Computed values

r2SCAN+SOC predicts that orthorhombic GeI3F in Pnma (under 4.5 GPa) has a theoretical minimum direct energy gap of 1.773 eV.
DD-RSH-CAM gives monoclinic lithium orthoantimonate (Li3SbO4) in C2/m a theoretical minimum direct energy gap of 6.138 eV.
PBEsol gives monoclinic Y3ScGa4O12 in Pm a theoretical minimum direct energy gap of 4.026 eV.
r²SCAN predicts that hexagonal NaPbSb in P63mc (remark: doubtful: the gap is so narrow that the bands may be crossed or inverted) has a theoretical minimum direct energy gap of 0.913 eV.
HSE06 gives orthorhombic InAl5SbAs5 in Pmm2 a theoretical minimum direct energy gap of 1.401 eV and a direction-averaged hole mass m_h (harmonic mean) of 0.366 m_e.
LDA gives rhombohedral CB4Cl6O in R3m (shear strain of +3% between the [11-20] and [0001] directions) a theoretical minimum direct energy gap of 3.863 eV.
PBEsol predicts that orthorhombic BeZn3SeTe3 in Amm2 has a theoretical minimum direct energy gap of 1.118 eV.
HSE06 gives Föppl-structure lithium peroxide (initialized in the P63/mmc phase) a theoretical minimum direct energy gap of 4.383 eV. In the lab, it shows an optical gap of 3.0 eV (powder, 295 K, UV/Vis diffuse reflectance).
HSE06+D3(BJ) predicts that triclinic C7H5Br2NO2 in P-1 (-1.5% uniaxial strain parallel to [001]) has a theoretical minimum direct energy gap of 3.840 eV and a direction-averaged hole mass m_h (harmonic mean) of 2.881 m_e.
HSE06 predicts that rhombohedral Al7Sb5As2 in R3m (+1% biaxial strain parallel to (0001)) has a theoretical minimum direct energy gap of 1.082 eV.
HSE06 predicts that monoclinic Ba2YInAg2S2Se4 in C2/m has a theoretical minimum direct energy gap of 1.397 eV and a direction-averaged hole mass m_h (harmonic mean) of 0.483 m_e.
rev-vdW-DF2 gives LiO2Br in P42/ncm (+1.2% biaxial strain in the (001) plane) a theoretical minimum direct energy gap of 1.351 eV.
LDA predicts that orthorhombic Cs2MgClI3 in Immm has a theoretical minimum direct energy gap of 2.998 eV.
LC-ωPBE+SOC gives Pb4SnSe2Te3 in I4mm a theoretical minimum direct energy gap of 2.377 eV.
LMBJ predicts that monoclinic bismuth disulfide (BiS2) in C2/m (under 4 GPa) has a theoretical minimum direct energy gap of 1.881 eV.
PBEsol gives orthorhombic Mg5HgSTe5 in Pmm2 (with the lattice vectors of Cd5HgSTe5) a theoretical minimum direct energy gap of 1.187 eV.
HSE12s predicts that trigonal Cd2ZnS2Te in P3m1 (-1.5% uniaxial strain parallel to [1-100]) has a theoretical minimum direct energy gap of 0.452 eV.
HSE06 predicts that trigonal Ga2Al2NP3 in P3m1 has a theoretical minimum direct energy gap of 0.898 eV.
optB88-vdW predicts that C8H7ClO2Ru in P-1 has a theoretical minimum direct energy gap of 2.673 eV.
PBE0 gives TlSbTe2 in R3m a theoretical minimum direct energy gap of 1.163 eV.
evGW0@r2SCAN predicts that Sr2CuO2I in R-3m (-2.4% biaxial strain in the (0001) plane) has a theoretical minimum direct energy gap of 4.192 eV.
PBEsol gives tetragonal MgPb2ZnS4 in I-4 (under 4 GPa) a theoretical minimum direct energy gap of 1.472 eV.
PBEsol+D3(BJ) predicts that ε-tellurium tetraiodide has a theoretical minimum direct energy gap of 1.414 eV.
AM05 predicts that tetragonal Ag2PbSiO4 in I-4 (under 4 GPa) has a theoretical minimum direct energy gap of 1.658 eV.